With LDA, we obtain for YPd2Al3 in P6/mmm a formation energy of -0.89 eV per atom.

Calculations on BeBiO3 in R3 with r2SCAN yield a formation energy of -1.45 eV per atom.

Calculations on ScZr2ZnN in P4/mmm with rev-vdW-DF2 yield a volume of 17.1 Å³ per atom.

With DD-RSH-CAM, we obtain for KRbLaYTe4 in P2/m (+1.6% biaxial strain in the (001) plane) a calculated smallest direct gap of 2.634 eV.

With Hartree-Fock, we obtain for Cs4Sn4Br5Cl7 in Pm a calculated band gap of 9.20 eV.

With PET-OMAD-S (machine-learned potential), we obtain for MgZn4SSe4 in R3m a volume of 22.4 Å³ per atom.

With r2SCAN+rVV10, we obtain for Ag2MnGeS4 in I-4 a net magnetic moment of 0.00 μB per atom.

Calculations on B1 CdS (+2% biaxial strain in the (111) plane) with MACE-MPA-0 (machine-learned potential) yield a volume of 21.3 Å³ per atom. As measured, unstrained CdS (F-43m) has a volume of 24.81 Å³/atom (diffraction).

Calculations on Hf2InS in R3m (on the lattice of Ti2InS) with r2SCAN yield a density of states within about 0.2 eV of the Fermi level of 0.395 states/eV per atom, a mean Fermi velocity of 5.055 10⁵ m/s, a Drude plasma energy (mean over directions) of 4.077 eV, a Drude plasma energy (in the basal plane) of 4.706 eV, a Drude plasma energy (along c) of 2.364 eV and a resistivity times mean free path, ρλ (mean over directions) of 16.11 10⁻¹⁶ Ω m².

With r2SCAN, we obtain for BaLu2O4 in Cmcm a density of 8.720 g/cm³, a mean distance to the nearest neighbour of 2.270 Å, a lattice constant a of 3.360 Å, a lattice constant b of 11.07 Å, a lattice constant c of 11.29 Å and a mean distance from the Lu site to its 6 nearest neighbours of 2.267 Å.

With PBEsol, we obtain for CaRuNiGa2 in I-4m2 a Poisson's ratio (Hill average) of 0.323, a longitudinal speed of sound in a polycrystal of 4.707 km/s, a transverse speed of sound in a polycrystal of 2.405 km/s and an elastic Debye temperature of 311.2 K.

With PBEsol, we obtain for Ti3Pt in Pm-3n (-2% biaxial strain in the (111) plane) a volume of 15.2 Å³ per atom. When unstrained Ti3Pt (Pm-3n) is measured, the volume is 15.91 Å³/atom (diffraction).